DFT results

Task: estimate the PBE result for rhombohedral gadolinium silver sulfide (GdAgS₂) (space group R3m) (under biaxial strain of -3.6% in the (0001) plane, other dimensions fixed).
Answer: magnetic moment 1.75 μ_B/atom

Q: What does r2SCAN give for cubic RhMg intermetallic (space group Pm3̄m) (fixed RhAl cell)?
A: The polycrystalline Poisson's ratio ν (Hill average) is 0.310, the polycrystalline longitudinal elastic wave velocity vl is 6.407 km s⁻¹, the polycrystalline shear wave velocity is 3.364 km s⁻¹ and the Debye temperature derived from elastic moduli is 473.9 K.

Q: What does r2SCAN give for Mg2NiCd2Zn (space group F222)?
A: The DOS near EF (about ±0.4 eV) is 0.294 states/eV per atom.

Task: estimate the LDA result for TaMo (space group Cmmm).
Answer: DOS near EF (about ±0.4 eV) 0.778 states/eV per atom

Q: What does PBE give for cubic Au₂NiAg intermetallic (space group F4̄3m)?
A: The lowest optical phonon frequency at Γ (imaginary shown as negative) is 104.0 cm^-1.

Task: estimate the PBEsol result for monoclinic In₂Ga₅N₂Sb₅ (space group Cm).
Answer: V/N 21.7 Å3/atom

Q: What does r2SCAN give for rhombohedral ordered Hf₀.₅Zr₀.₅C (space group R3̄m) (under biaxial strain of -3.6% in the (0001) plane)?
A: The DOS near EF (about ±0.2 eV) is 0.127 states/eV per atom.

Q: What does r2SCAN+D3(BJ) give for trigonal WZrS₃Se (space group P3m1) (under biaxial strain of +2.4% in the (0001) plane) (remark: doubtful)?
A: The DOS near EF (about ±0.2 eV) is 0.215 states/eV per atom.

Task: estimate the PBE+U result for trigonal lithium iron aluminum fluoride (LiFeAlF₆) (space group P321).
Answer: lattice constant a 8.534 Å and c-axis lattice parameter 4.735 Å

Q: What does PBE+D3(BJ) give for monoclinic niobium tungsten molybdenum sulfide (NbWMoS₆) (space group Cm) (under biaxial strain of -1% in the (100) plane)?
A: The lattice constant a is 11.89 Å, the cell length b is 3.179 Å, the c-axis lattice parameter is 9.375 Å, the mass density is 6.033 g/cm³, the mean NN distance is 2.406 Å and the shortest W nearest-neighbour distance is 2.392 Å.

Q: What does revPBE give for an atomically thin sheet of hafnium tin sulfide (HfSnS₄)?
A: The E_vac − E_CBM is 6.14 eV.

In the lab, unstrained BN (F-43m) shows a volume of 5.91 Å³/atom (diffraction).
Q: What does GFN1-xTB (tight binding) give for w-boron nitride (under biaxial strain of +1.5% in the (101̄0) plane)?
A: The V/N is 6.1 Å3/atom.